formula  space group  case  lab value  method  remark  theoretical band gap [eV]
tetragonal BiLaO2Cl2  P4/nmm  -  -  r²SCAN+D4  -  3.30
monoclinic NaAsS2  P21/c  -  band gap 2.23 eV  hybrid DFT (HSE06)  -  2.12
rhombohedral GaGeSe  R-3m  start: r²SCAN  -  GW (G0W0 from r²SCAN)  -  1.32
monoclinic K3Na3NO2Br5  Cm  -  -  hybrid DFT (HSE06)  -  4.71
rhombohedral SrBaS2  R-3m  -  -  hybrid DFT (HSE06)  -  3.21
RbBrO3  R3m  -  -  DD-r²SCANH with spin-orbit coupling  -  7.29
LaYIr2H4  Amm2  -  -  DFT (r2SCAN)  -  0.00
orthorhombic In2GeI4  Pbam  -  -  HSE06 with spin-orbit coupling  -  2.02
monoclinic PaLaN2Se  Cm  -  -  r²SCAN+rVV10  -  1.79
tetragonal AgNaKPS4  I-4  -  -  DFT (r2SCAN)  -  2.46
monoclinic TmAgGe2S4  Pm  -  -  r²SCAN+rVV10  4f levels left out  0.71
wolframite-type ScTaO4  P2/c  -  -  DD-r²SCANH with spin-orbit coupling  -  6.60
tetragonal SnBaNa2S4  I-42m  -  SnBaNa2S4 (tetragonal, I-42d): band gap 3.27 eV (single crystal)  hybrid DFT (HSE06)  -  3.65
tetragonal BaBr2Cl4  I4/mmm  -  -  hybrid DFT (HSE06)  -  2.60
cubic RhLaSe  F-43m  -  -  DD-r²SCANH with spin-orbit coupling  -  1.00
orthorhombic PdRb2O2  Immm  -  -  hybrid DFT (HSE06)  -  2.94